Calculated properties

Within CHGNet 0.3.0 (machine-learned potential), gamma′-TaCo₃ (+3% biaxial strain in the (111) plane) is found to have an average volume per atom of 12 Å³/atom. Experiment gives unstrained TaCo3 (Pm-3m) a volume of 12.36 Å³/atom (diffraction).
ordered Mg₀.₅Hg₀.₅Se (#160) (+0.8% biaxial strain in the (0001) plane) was studied in vdW-DF-C09, where its average volume per atom equals 28 Å³/atom.
Within PBEsol, Ba₃Zr₂TiO₉ (#123) (-0.5% uniaxial strain along [110]) is found to have an average volume per atom of 14 Å³/atom.
Cs₂RbInF₆ (#225) was studied in LDA, where its average volume per atom equals 20 Å³/atom.